Calculated properties

* SnSi$_{7}$ [R3], in the GeSi$_{7}$ lattice: DFT-PBE calculated band gap E$_{g}$ 0.00 eV
* BiAlO3 [P3m1]: DFT (LDA) calculated band gap E$_{g}$ 1.14 eV
* Si$_{2}$TiO$_{6}$ [I4/mmm]: DFT-PBE calculated band gap E$_{g}$ 0.19 eV
* Nb$_{2}$O$_{5}$ [I4/mmm]: GW (G₀W₀@PBEsol) calculated band gap E$_{g}$ 2.29 eV [experimental value: Nb2O5 (phase not stated): band gap = 3.4 eV (n-type)]
* WMo [Cmmm], -2% isotropic strain within the (001) plane: DFT-r2SCAN calculated band gap E$_{g}$ 0.00 eV
* AgInO$_{2}$ [P4/mmm]: DFT-PBE calculated band gap E$_{g}$ 0.00 eV [experimental value: AgInO2 (α, delafossite, R-3m): band gap = 1.92 eV]
* Al5P3N2 [R3m]: PBE+D3(BJ) calculated band gap E$_{g}$ 0.00 eV
* Cu2ZnSnSe4 [I-42m], +1% biaxial strain in the (100) plane: HSEsol calculated band gap E$_{g}$ 0.36 eV [experimental value: unstrained Cu2ZnSnSe4 (I-4): band gap = 0.98 eV (powder, diffuse reflectance)]
* SnO$_{2}$, 2D sheet: DFT-PBE calculated band gap E$_{g}$ 2.56 eV
* WSTe [R3m], under 1 GPa: GW (G₀W₀@PBEsol) calculated band gap E$_{g}$ 0.75 eV
* InS [Pnnm], input structure in space group 58, Pnnm: DFT-PBEsol calculated band gap E$_{g}$ 0.84 eV [experimental value: band gap = 2.07 eV (β, orthorhombic, indirect)]
* Na$_{2}$ClI [R-3m], in the Ag$_{2}$ClI lattice: RPBE calculated band gap E$_{g}$ 3.55 eV
* Al$_{5}$P$_{4}$As [I-4]: WC calculated band gap E$_{g}$ 1.41 eV
* Ge5SiC2 [R3m], +1% biaxial strain in the (0001) plane: DFT-PBE calculated band gap E$_{g}$ 0.00 eV
* Cs$_{4}$InNbBr$_{12}$ [R-3m], +0.8% axial strain in the [11-20] direction: HSE06@PBE calculated band gap E$_{g}$ 2.06 eV
* LiOH [R3m], -1.5% uniaxial strain along [0001]: DFT-PBEsol calculated band gap E$_{g}$ 4.76 eV